compound  space group  system  method  computed Eg [eV]  experiment
matlockite-type BaClF  -  -  DFT (PBEsol)  5.22  -
K3Ta2AsSe11  #9  -  DFT (PBE)  1.17  -
Cs2SnP2Se6  P21/c  -  r2SCAN+rVV10  2.21  band gap = 2.06 eV (monoclinic)
Ba2V2Te2O11  P21/m  on the r2SCAN structure  PBEsol+DMFT at 600 K, paramagnetic  3.10  -
K4Ge(P2S6)2  #15  -  HSEsol  3.25  K4Ge(P2S6)2 (monoclinic): band gap = 3.0 eV (single crystal)
vacancy-ordered double perovskite Cs2TeBr6  #225  on the r2SCAN+rVV10 structure  G0W0@r2SCAN, plus r2SCAN's shift by spin-orbit coupling  3.28  optical gap = 2.68 eV (powder, UV-visible absorption)
Li2ZrF6  #162  -  r2SCAN0  10.45  -
ThOS  #129  on the r2SCAN structure  G0W0@PBE  2.50  band gap = 2.22 eV (single crystal, single-crystal optical absorption)